Computed values

1. Mg$_{4}$TeSe$_{3}$ (R3m): HSE06 calculated bandgap 2.37 eV
2. NbZrO$_{2}$ (P$\bar{6}$), lattice fixed to that of ZrWO$_{2}$: PBE nearest-neighbor distance averaged over all atoms 2.149 Å, average nearest-neighbor distance at the 6-coordinate Nb site 2.255 Å
3. NbLu$_{2}$LaO$_{7}$ (Cmcm): MACE-MPA-0 (machine-learned potential) atomic volume 13.5 Å³ per atom
4. VCoCa$_{3}$O$_{6}$ (C2/c): r2SCAN magnetic moment 0.36 μB per atom
5. wurtzite SiGe (P63mc): PBEsol+SOC (remark: doubtful: it includes the strain energy of another functional's geometry) total energy with respect to the Cm structure 5.82 meV per atom
6. Al$_{3}$PAsSb (P3m1), -1.5% biaxial strain parallel to (0001): HSE06@PBE calculated E$_{g}$ (direct) 1.393 eV
7. alpha-Sn, P = 1 GPa: PBEsol+SOC D(E) averaged from about 0.2 eV below to about 0.2 eV above E$_{F}$ 0.074 states/eV per atom
8. HfBaS$_{3}$ (P6$_{3}$/mmc): PET-OMat-S (machine-learned potential) atomic volume 25.8 Å³ per atom
9. CaBaSb$_{4}$ (Pm), +1.6% biaxial strain parallel to (001): PBE lattice constant a 4.939 Å, lattice parameter b 4.443 Å, unit-cell parameter c 9.361 Å, crystallographic density D$_{x}$ 5.518 g/cm3, nearest-neighbor distance averaged over all atoms 3.127 Å, distance from calcium to the closest atom in its first coordination shell 3.326 Å
10. SiO$_{2}$ (P6$_{4}$22), uniaxially strained by +4.5% along [1$\bar{1}$00]: PBE0@PBE calculated E$_{g}$ (direct) 8.475 eV [lab value: unstrained SiO2 (P42/mnm): optical gap 8.75 eV (single crystal, 290 K, optical absorption threshold)]
11. NbTa$_{5}$Sb$_{2}$ (P$\bar{4}$m2), under biaxial strain of +2% in the (001) plane, other dimensions fixed: LDA D(E) averaged from about 0.2 eV below to about 0.2 eV above E$_{F}$ 0.423 states/eV per atom
12. Bi$_{2}$SrBaSb$_{2}$ (Cm): PET-OMAD-S (machine-learned potential) (remark: without LO-TO splitting) highest phonon wavenumber at q = 0 (without LO–TO splitting) 122 1/cm
13. In$_{4}$O$_{4}$SeS (P$\bar{6}$m2), +0.5% biaxial strain parallel to (0001): PBEsol ΔE vs. the undeformed cell 0.336 meV per atom, average in-plane stress (tensile positive) 0.958 GPa
14. Pb$_{2}$LiCsCl$_{6}$ (P4/mmm): PBE atomic volume 36.6 Å³ per atom
15. TiZrSr$_{2}$O$_{6}$ (I4/m): MS2 (remark: doubtful: it includes the strain energy of another functional's geometry) total energy with respect to the Pmm2 structure -37.50 meV per atom
16. Nb$_{2}$TiCN$_{2}$ (I4mm), +1.6% axial strain along [001] at fixed cross-section: PET-OMat-S (machine-learned potential) ΔE vs. the undeformed cell 4.169 meV per atom, uniaxial normal stress (compression negative) 7.533 GPa
17. Si$_{3}$Sb$_{4}$ (Fd$\bar{3}$m): PBEsol total energy with respect to the P63/m structure -48.81 meV per atom
18. SnTiO$_{4}$ (Cmmm): PBEsol formation enthalpy -2.44 eV/atom
19. Co5Cu (P-6m2): SevenNet-0 (machine-learned potential) formation enthalpy 0.02 eV/atom
20. Cd$_{4}$SeTe$_{3}$ (P3m1), +1% biaxial strain parallel to (0001): PBEsol electron effective mass m* 0.05 m_e
21. SnGa$_{2}$Co$_{6}$Mn$_{3}$ (P$\bar{3}$m1), -3.6% axial strain along [0001] at fixed cross-section: CHGNet 0.3.0 (machine-learned potential) ΔE vs. the undeformed cell 12.78 meV per atom, uniaxial normal stress (compression negative) -9.773 GPa
22. PtCo$_{2}$VSi$_{2}$ (P2$_{1}$/m): PBE atomic volume 12.3 Å³ per atom
23. TiSr$_{2}$N$_{2}$F$_{2}$ (I4/mmm), P = 10 GPa: PBEsol (remark: doubtful) hole effective mass (harmonic mean over directions) 0.853 m_e
24. Sn$_{2}$GeSiSe$_{8}$ (Cmm2): LDA D(E) averaged from about 0.4 eV below to about 0.4 eV above E$_{F}$ 0.432 states/eV per atom